Computed values

HSE06 gives the (001) surface of CrPd3Au (C2/c) (6.8 Å thick layer) (remark: not the ground state) a net magnetization of 0.82 μB per atom.
PET-OMat-S (machine-learned potential) gives Ca2Mg10AlGa3 (C2) a ΘD (elastic) of 348.8 K.
r2SCAN gives the (010) surface of FrRbO4 (C2/m) (4.3 Å film) an average distance from each atom to its closest neighbor of 1.847 Å, a slab thickness between the outermost nuclei of 2.422 Å and a minimum interatomic distance of 1.330 Å.
HSE06 gives Ga_Fe (site 1 of 3) in Fe2PtPd (P2/m) (1 of 16 replaced) (remark: doubtful: the cell isn't fully relaxed) a mean density of states in a window of roughly ±0.4 eV centred on EF of 0.299 states/eV per atom, a degree of spin polarisation around EF of -39.74 %, a total spin moment ms of the cell of 55.98 Bohr magnetons and a largest atomic spin magnetic moment of 3.659 Bohr magnetons.
PBEsol gives CaPtGa (P-6m2) a mean density of states in a window of roughly ±0.2 eV centred on EF of 0.575 states/eV per atom, an average electron speed at the Fermi level of 6.201 10⁵ m/s, a G_Hill of 22.87 GPa, an isotropic Young's modulus in the Voigt–Reuss–Hill (VRH) scheme of 62.10 GPa, a C11 of 149.6 GPa and a C12 of 116.9 GPa.
PBEsol gives Co_Cr^{×} in CrCo7 (Fm-3m) (supercell of 32 atoms) (remark: doubtful) a mean density of states in a window of roughly ±0.4 eV centred on EF of 1.304 states/eV per atom, a degree of spin polarisation around EF of -40.26 %, a total spin moment ms of the cell of 34.27 Bohr magnetons and a largest atomic spin magnetic moment of 1.736 Bohr magnetons.
HSE06 gives Bi substituting for Te (site 7 of 8) in Hg10SSeTe8 (P1) (1 in 16) (remark: doubtful) a total spin moment ms of the cell of 0.500 Bohr magnetons and a largest atomic spin magnetic moment of 0.153 Bohr magnetons.
r2SCAN gives Cu_Sn (site 1 of 2) in CdSn3Te4 (P4/mmm) (1 of 12 replaced) (remark: doubtful: the cells may differ in a second way, such as a distortion that only some of them made, so their differences needn't come from the stated change) a substitution energy E_sub of 0.66 eV.
PBEsol+DMFT predicts that Si_Fe in L12 Fe3Pt (1 of 24 replaced) has a highest long-lived on-site d-electron moment in the paramagnetic (PM) phase of 2.085 Bohr magnetons and a highest instantaneous on-site magnetic moment of the d electrons of 2.535 Bohr magnetons.
HSE06 predicts that the (001) surface of Zr4NbC4 (I4/m) (4.7 Å thick layer) has a mean density of states in a window of roughly ±0.2 eV centred on EF of 0.477 states/eV per atom.
PBEsol gives the (10-10) surface of NbTi2C3 (P-3m1) (13.3 Å thick layer) a mean density of states in a window of roughly ±0.2 eV centred on EF of 0.267 states/eV per atom.
HISS gives BaCaCuAl (R3m) a mean density of states in a window of roughly ±0.4 eV centred on EF of 0.719 states/eV per atom.
PBEsol gives Ag8Si (C2/m) (remark: doubtful) a mean density of states in a window of roughly ±0.4 eV centred on EF of 0.262 states/eV per atom.
rev-vdW-DF2 gives the (10-10) surface of LaScCu4 (P6/mmm) (7.3 Å thick layer) an E_vac − EF of 3.99 eV.
r2SCAN gives v_V^{×} in AlVO4 (Pnc2) (supercell of 24 atoms) a computed largest eigenvalue gap in the neighborhood of the Fermi level of 0.439 eV and a computed gap between the highest occupied and lowest unoccupied levels of 0.439 eV.
HSE06 predicts that a neutral Ga vacancy (site 6 of 6) in Ga6AlAsSb6 (R3m) (42-atom cell, from the pure elements) (remark: doubtful: it includes the strain energy of another functional's geometry) has a formation enthalpy of 3.10 eV.
r2SCAN gives Pb_Ga in Zr6FeGa2 (P-62m) (1 of 6 replaced) a mean density of states in a window of roughly ±0.4 eV centred on EF of 0.996 states/eV per atom.
r2SCAN gives TiGe2 (P6_222) an atomic volume of 15.8 Å^3/atom. Experiment gives TiGe2 (Fddd) a volume of 15.97 Å³/atom (diffraction).
HSE06 gives Ag8CuIn5 (P3m1) a formation enthalpy of 0.05 eV atom⁻¹.
PET-OMat-S (machine-learned potential) gives the (110) surface of Heusler TiCo2Sn (Fm-3m) (6.4 Å thick layer) a γ_surf of 1.59 J/m2.
r2SCAN gives Sc3Rh2Sn (P4/mmm) a cell parameter a of 3.169 Å, a cell length c of 11.21 Å, a density ρ of 6.777 g cm⁻³, an average distance from each atom to its closest neighbor of 2.842 Å and an average distance from Rh to its 13 nearest neighbors of 2.949 Å.
r2SCAN+rVV10 gives Ag_Mg (site 3 of 3) in Mg5Zn3O8 (P2/m) (1 of 10 replaced) a substitution energy E_sub of 6.80 eV.
HSE06 gives the (10-10) surface of Pt2NiAl4 (R-3m) (3.6 Å thick layer) a computed bandgap energy of 0.00 eV.
LDA gives the (100) surface of Ni3CuAl2 (Cmmm) (6.9 Å thick layer) a computed bandgap energy of 0.00 eV.